At the GGA-PBE level, Ti2Ga (P6_3/mmc) shows a ΔEf of -0.40 eV per atom. Measurements on it find a formation enthalpy of -117 kJ/mol (give or take 0.015, by high-temperature direct synthesis calorimetry).